C6H9N3O2 (P212121): calculated and measured properties

Volume: measured: 8.77 Å³/atom (105 K, diffraction) | calculated: r²SCAN+rVV10 8.38 Å³/atom